DFT results

| crystal | space group | system | method | remark | result | experimental value |
|---|---|---|---|---|---|---|
| CsCl-type FeAl | - | - | MS2 | - | volume 11.7 Å³/atom | volume = 12.32 Å³/atom (diffraction) |
| zinc-blende InAs | - | - | DFT (PBE) | - | lattice constant a 6.186 Å | a = 6.06 Å (cubic) |
| SiP2O7 | Pa-3 | - | RPBE | without LO-TO splitting | highest zone-center phonon 1285 cm-1 | highest zone-centre phonon = 1234 cm⁻¹ (cubic, polycrystal, Ag mode, Raman spectroscopy) |
| D022 VNi3 | - | - | r2SCANh | - | lattice constant a 3.475 Å; lattice constant c 7.101 Å | a = 3.542, c = 7.173 Å (D022) |
| fluorite-type LaH2 | - | - | DFT (PBEsol) | - | formation energy -0.67 eV/atom | formation enthalpy = -208 kJ/mol (298 K) |
| B1 CaSe | - | - | HSE06+D3 | - | electronic permittivity 5.07 | electronic permittivity = 5.1 (rock-salt) |
| KAg2SbS3 | P-1 | - | LAK | - | formation energy -0.61 eV/atom | - |
| half-Heusler HfNiSn | - | - | vdW-DF3-opt2 | - | isotropic shear modulus 80.2 GPa; isotropic Young's modulus 201 GPa; isotropic Poisson's ratio 0.252; elastic constant C11 252 GPa; elastic constant C12 76.1 GPa; elastic constant C13 76.1 GPa | shear modulus = 65.9 GPa (half-Heusler, isotropic polycrystal, printed as c44, RUS), Young's modulus = 161.1 GPa (half-Heusler, polycrystal, hot-pressed, RUS), Poisson's ratio = 0.223 (half-Heusler, polycrystal, hot-pressed) |
| wolframite-type MgWO4 | P2/c | - | PBE+U | - | elastic constant C33 270 GPa; elastic constant C44 70.1 GPa; elastic constant C66 40.1 GPa | - |
| Cs2TlAgBr6 | Fm-3m | - | HSEsol | - | lattice constant a 11.014 Å | a = 11.08 Å |
| Ag3PO4 | P-43n | - | HSE06 hybrid DFT | - | formation energy -1.16 eV/atom | formation enthalpy = -988.31 kJ/mol |
| FeB-type MnB | - | - | r2SCAN+rVV10 | - | lattice constant a 5.470 Å; lattice constant b 2.953 Å; lattice constant c 4.099 Å | a = 5.563, b = 2.977, c = 4.147 Å (300 K, diffraction, on the paper's own axes) |
| zincospiroffite (Zn2Te3O8) | - | - | DFT (PBE) | - | formation energy -1.14 eV/atom | formation enthalpy = -1722 kJ/mol (powder, 298.15 K, acid-solution calorimetry in 5 N HCl) |
| chalcopyrite ZnGeP2 | I-42d | - | LAK | - | bulk modulus 78 GPa | bulk modulus = 79 GPa (energy-dispersive x-ray diffraction in a diamond anvil cell) |
| perovskite BaSnO3 | - | at the r²SCAN equilibrium geometry | G0W0 from r2SCAN, plus r2SCAN's shift by spin-orbit coupling | - | calculated band gap 2.97 eV | band gap = 3.1 eV (perovskite) |
| NbS2Cl2 | C2/m | - | SCAN | - | calculated band gap 1.72 eV | band gap = 1.89 eV (single crystal, 298 K, indirect, optical absorption) |